CaNi4In (F-43m) by DFT-r2SCAN (remark: the magnetic order is undecided) → magnetization M 0.1 μB per atom
Mn1 O4 Zr1 (P2/c) by DFT-r2SCAN → V/N 10 Å³ per atom
N3 Sc1 Ti5(001) surface (C2/m) by DFT-r2SCAN → workfunction 3.4 eV
Ba4 Ga3 O12 Tc1 (Im-3m) by DFT-r2SCAN → V/N 13 Å³ per atom
Hf8 O37 S1 Zr12 (P1) by r2SCANh → calculated energy band gap 1.8 eV
Ir2 S4 Zn1 (Fd-3m) by DFT-r2SCAN → shear modulus 55 GPa, Young modulus 144 GPa
N2 Sc1 Ta1(10-11) surface (P6<sub>3</sub>/mmc) by DFT-r2SCAN → specific surface energy 2.7 J/m2
Al4 C4 Hf1 (P-3m1), temperature: 300, bands: hse06, doping: 20 by Boltzmann transport with scattering in proportion to the density of states (r2SCAN's bands fitted to HSE06's, with spin-orbit coupling) → Seebeck coefficient at 300 K and an electron concentration of 10²⁰ cm⁻³ with a scattering rate proportional to the density of states -97 uV/K, p-type Seebeck coefficient S (10²⁰ cm⁻³, 300 K, DOS-proportional scattering) 177 uV/K
Ba3Cu2Ge2O3 (I4/mmm) by r2SCAN+rVV10 → V/N 19 Å³ per atom
LiCu2SbO4 (C2/c) by DFT-HSE06 → calculated energy band gap 1.9 eV
Fe1 Gd2 O7 Sb1 (Imma) by r2SCAN+U → calculated energy band gap 2.4 eV [measured: Fe1 Gd2 O7 Sb1 (cubic pyrochlore, Fd-3m): band gap 2.15 eV (powder, UV-visible absorption)]
AcAsS (Pnma) by DFT-r2SCAN → compression modulus 70 GPa
As2 S1 Te2 (R-3m) by r2SCAN+rVV10 → magnetization M 0.0 μB per atom
RaTe (Cmcm) by HSE06+D3 → ΔH<sub>f</sub> -1.9 eV/atom
Ac3 Al1 Se6 (Cmc2<sub>1</sub>) by DFT-r2SCAN → magnetization M 0.0 μB per atom
Hf2ZrTa2FeOs6Ir3Al5 (P1), (101) surface, no spin by DFT-r2SCAN (remark: may be polar) → specific surface energy 3.1 J/m2
Ge2 P2 Se6 (P2<sub>1</sub>/c) by r2SCAN+D4 → ΔH<sub>f</sub> -0.2 eV/atom
MnP-type FeAs (Pnma) by DFT-r2SCAN → ΔH<sub>f</sub> -0.1 eV/atom [measured: formation enthalpy -43.51 kJ/mol, or -0.2255 eV/atom (westerveldite, 298.15 K)]
Ag1 La1 O7 Ta2(100) surface (P4<sub>1</sub>22) by DFT-r2SCAN → specific surface energy 1.2 J/m2
Zn15PtTe16 (I-42m) by r2SCAN+rVV10 → calculated energy band gap 0.0 eV
Cu1 Te1 (P3m1) by DFT-r2SCAN → magnetization M 0.0 μB per atom
Hf3Os2Au2 (I4/mmm), (001) surface by DFT-r2SCAN → r2SCAN energy change on adsorption of H<sub>2</sub>O without dissociation -0.21 eV
Ir1 Pt3 Sn4(10-10) surface (P-3m1), slab: large by RPBE → H adsorption energy (RPBE) -0.36 eV, S adsorption energy (RPBE) -0.35 eV, DFT-RPBE ΔΔE_ads(H − S) -0.01 eV
Cs1 O4 Os1(010) surface (Pbcn) by r2SCAN+rVV10 → ionization potential (IP) 4.3 eV